Simulation summary

NbAu2 in #191
functional: SCAN
ΔE_f: -0.31 eV atom⁻¹

yttrium iron garnet (Y3Fe5O12)
functional: HSE06+D3
lattice constant a: 12.287 angstrom
measured: a = 12.38 Å (garnet, 298 K)

Mn2ZnAs2 in #164
functional: DFT-PBEsol
ΔE_f: 0.12 eV atom⁻¹

orthorhombic LaGaO3 in #62
functional: r2SCAN0
average volume per atom: 11.6 A^3/atom
measured: volume = 11.78 Å³/atom (diffraction)

RbY(TeO3)2 in #62
functional: BEEF-vdW
computed E_g^dir: 3.38 eV

Eu2W3O12 in C2/c
functional: B3LYP
local spin moment on Eu: 5.90 μB

B2 LaMg in #221
functional: PBE0
ΔE_f: -0.18 eV atom⁻¹
measured: formation enthalpy = -24.3 kJ/mol, or -0.126 eV/atom (β-brass type, 292 K)

tetragonal TlSe
functional: optB86b-vdW
lattice constant a: 8.031 angstrom
lattice constant c: 7.064 angstrom
measured: a = 8.04, c = 7.01 Å (TlSe type)

La10OSe14 in #142
functional: MS2
average volume per atom: 26.5 A^3/atom
measured: volume = 26.70 Å³/atom (293 K, diffraction)

Tl2CeP2S7 in #14
functional: r2SCAN0
local spin moment on Ce: 0.99 μB

Ba2YTaO6 in Fm-3m
functional: RPBE
electronic contribution to the dielectric constant: 4.55

Tl2CdSnSe4 in I-42m
functional: AM05
lattice constant a: 8.075 angstrom
lattice constant c: 6.858 angstrom
measured: a = 8.049, c = 6.857 Å (polycrystal, powder X-ray diffraction)